Computed values

| Compound | Space group | System | experiment | Theory | Remark | Theoretical smallest direct gap [eV] |
|---|---|---|---|---|---|---|
| (112̄0)-oriented Ge₂SiC surface | P3m1 | film thickness 5.2 Å | - | DFT (r2SCAN) | doubtful: the gap is so narrow that the bands may be crossed or inverted | 0.091 |
| trisilicon tetranitride | - | (0001)-cut slab, roughly 7 Å in thickness, outermost N sites occupied by As | - | HSE06@PBE | - | 2.049 |
| (0001)-oriented corundum-type indium sesquioxide surface | R3̄c | film thickness 7.3 Å | In2O3 (Ia-3): optical gap 3.75 eV (undoped) | HSE06@PBE | - | 3.007 |
| cubic SbNa3 | Fm-3m | (110) surface, 10.7 Å film | SbNa3 (hexagonal, Na3As type, P63/mmc): band gap 1.1 eV (n-type) | DFT (r2SCAN) | - | 0.675 |
| Cd₃SeTe₂ | Imm2 | - | - | DFT (PBE) | - | 0.611 |
| HfSSe | P3m1 | two-dimensional crystal, 2 layers thick | - | PBE0@PBE | doubtful: the k-mesh, or the interpolation on it, may be too coarse | 3.214 |
| CaMg₂Sb₂ | P3̄m1 | - | - | hybrid DFT (HSE06) | - | 2.112 |
| (112̄0)-oriented Ga₂NAs surface | P3m1 | film thickness 7.1 Å | - | DFT (PBEsol) | - | 0.625 |
| aluminium arsenide | - | (101̄0)-cut slab, roughly 14 Å in thickness, outermost As sites occupied by Sb | - | PBEsol+D3 | - | 0.774 |
| ilmenite CdTiO3 | R-3 | (10-11) surface, 8.7 Å film | CdTiO3 (R-3): band gap 4.03 eV (film, 174.85 nm, UV-Vis transmission) | DFT (PBEsol) | - | 2.723 |
| (100)-oriented CdHgS₂ surface | Pmn2₁ | film thickness 8.3 Å | - | DFT (PBEsol) | - | 1.389 |
| Sn₂S₃Se | Pmc2₁ | - | - | HSE06@PBE | - | 1.535 |
| (001)-oriented caesium triiodide surface | Pnma | film thickness 5.0 Å | bulk CsI3 (Pnma): band gap 1.79 eV (single crystal) | DFT (r2SCAN) | - | 2.376 |
| Y2ScInN4 | I4/mmm | (100) surface, 4.8 Å film | - | PBE0 | - | 2.034 |
| (110)-oriented CsTlClBr surface | P4mm | film thickness 13.7 Å | - | HSE06@PBE | - | 4.093 |
| (112̄0)-oriented K₂PtC₂ surface | P3̄m1 | film thickness 7.6 Å | - | TPSS | - | 0.397 |